{"compound": "Sn3SSe5", "space_group": "P3m1", "system": "-4.5% uniaxial strain along [0001]", "method": "PBE+D3(BJ)", "theoretical minimum vertical band gap [eV]": 0.539, "experiment": "unstrained Sn3SSe5 (alloy, P-3m1): optical gap 1.41 eV (300 K, piezoreflectance)"}
{"compound": "SnSiO4", "space_group": "F-43m", "method": "r²SCAN", "theoretical minimum vertical band gap [eV]": 3.754}
{"compound": "Rb2TeCl3I3", "space_group": "R3m", "method": "HSE06@PBE", "theoretical minimum vertical band gap [eV]": 2.861}
{"compound": "ordered InTe0.5Se0.5", "system": "atomically thin sheet, isotropic in-plane strain of -1%", "method": "rSCAN", "theoretical minimum vertical band gap [eV]": 1.480}